{"compound": "dipotassium tritelluride", "space_group": "Pnma, no. 62", "method": "PET-OMat-S (machine-learned potential)", "V/N [A^3/atom]": 39.4, "experimental value": "volume = 37.70 Å³/atom (diffraction)"}
{"compound": "Cd₆S₃SeTe₂", "space_group": "P3m1, no. 156", "method": "PET-OMAD-S (machine-learned potential)", "V/N [A^3/atom]": 28.3}